{"compound": "RuPt2AgAl4", "space_group": "R-3m", "method": "DFT-r2SCAN", "volume [Å³/atom]": 14.3}
{"compound": "B2 IrAl", "system": "-0.75% biaxial strain in the (111) plane", "method": "PET-OMat-S (machine-learned potential)", "volume [Å³/atom]": 13.6}
{"compound": "Ir₄Rh₄Zn₄Al₃In", "space_group": "No. 111", "method": "DFT-r2SCAN", "volume [Å³/atom]": 13.8}
{"compound": "TiNb11", "space_group": "Cmmm", "method": "DFT-HSE06", "volume [Å³/atom]": 17.8}
{"compound": "Zr3FeCu", "space_group": "Fmmm", "method": "DFT-PBEsol", "volume [Å³/atom]": 17.9}
{"compound": "Ta8Sn", "space_group": "I4/mmm", "method": "DFT-HSE06", "volume [Å³/atom]": 18.5}
{"compound": "C₅H₅BrNO₄Re", "space_group": "No. 2", "system": "at 2 GPa", "method": "rVV10", "volume [Å³/atom]": 11.2, "measured": "C5H5BrNO4Re (P-1) at ambient pressure: volume 12.58 Å³/atom (293 K, diffraction)"}
{"compound": "MoRh₆Sn", "space_group": "No. 123", "system": "+1% biaxial strain in the (001) plane", "method": "DFT-PBEsol", "volume [Å³/atom]": 14.6}
{"compound": "Hf₂SiGeO₈", "space_group": "No. 51", "method": "DFT-PBEsol", "volume [Å³/atom]": 10.6}
{"compound": "Lu₆AsS₄", "space_group": "No. 63", "method": "DFT-PBEsol", "volume [Å³/atom]": 19.9}
{"compound": "Pt₃AgGa₂", "space_group": "No. 123", "method": "DFT-r2SCAN", "volume [Å³/atom]": 15.2}
{"compound": "HfMoSe₄", "space_group": "No. 8", "method": "rVV10", "volume [Å³/atom]": 23.0}
{"compound": "Sc₃PTe₂", "space_group": "No. 15", "method": "DFT-r2SCAN", "volume [Å³/atom]": 23.3}
{"compound": "C₂₂H₁₂O₂", "space_group": "No. 1", "method": "r2SCAN+D3(BJ)", "volume [Å³/atom]": 9.5}
{"compound": "GeF₄", "space_group": "No. 217", "system": "at 2 GPa", "method": "rev-vdW-DF2", "volume [Å³/atom]": 14.2}
{"compound": "Ca₂Cd₃Cu₂", "space_group": "No. 12", "system": "+0.8% biaxial strain in the (001) plane", "method": "DFT-r2SCAN", "volume [Å³/atom]": 21.9}
{"compound": "CoCuIn", "space_group": "I4mm", "system": "at 8 GPa", "method": "HISS", "volume [Å³/atom]": 13.1}
{"compound": "InGa₂AlP₂N₂", "space_group": "No. 3", "system": "-1% uniaxial strain along [010]", "method": "PET-MAD-S 1.6 (machine-learned potential)", "volume [Å³/atom]": 16.3}
{"compound": "SnGe4Pb7", "space_group": "P3m1", "method": "optB86b-vdW", "volume [Å³/atom]": 28.2}
{"compound": "Cd₅Mg₂Se₇", "space_group": "No. 160", "method": "DFT-PBEsol", "volume [Å³/atom]": 27.6}
{"compound": "Zr₂Ta₂NbCo", "space_group": "No. 12", "system": "+1% uniaxial strain along [001]", "method": "DFT-r2SCAN", "volume [Å³/atom]": 18.7}
{"compound": "YWN₃", "space_group": "No. 12", "method": "DFT-r2SCAN", "volume [Å³/atom]": 14.5}
{"compound": "Ge₆Si₅C₃", "space_group": "No. 8", "system": "-1% uniaxial strain along [001]", "method": "SevenNet-0 (machine-learned potential)", "remark": "doubtful: it relaxed to a cell whose proportions differ from the given one's by over 8%", "volume [Å³/atom]": 16.6}
{"compound": "Pd₃S", "space_group": "No. 63", "system": "+1.5% uniaxial strain along [100]", "method": "DFT-r2SCAN", "volume [Å³/atom]": 15.8}
{"compound": "Co3CuInBi", "space_group": "P3m1", "method": "PET-OMat-S (machine-learned potential)", "volume [Å³/atom]": 14.7}
{"compound": "HfMn₂Sb₂", "space_group": "No. 139", "method": "rSCAN", "volume [Å³/atom]": 20.1}
{"compound": "3R-MoSe2", "space_group": "R3m", "system": "-2% uniaxial strain along [0001]", "method": "r2SCAN+D3(BJ)", "volume [Å³/atom]": 20.1}
{"compound": "SrPbH2O2ClBr", "space_group": "P3m1", "method": "MS1", "volume [Å³/atom]": 19.9}
{"compound": "AlB2-type ScB₂", "method": "TM", "volume [Å³/atom]": 9.9, "measured": "volume 10.08 Å³/atom (diffraction)"}
{"compound": "BaVMnP₂", "space_group": "No. 22", "method": "DFT-r2SCAN", "remark": "not the ground state; doubtful: the cell isn't fully relaxed", "volume [Å³/atom]": 20.7}
{"compound": "HfSn₄Se₁₀", "space_group": "No. 164", "method": "r2SCAN+D3(BJ)", "volume [Å³/atom]": 26.1}
{"compound": "PtAuSn6", "space_group": "R-3", "method": "PET-OMAD-S (machine-learned potential)", "volume [Å³/atom]": 24.6}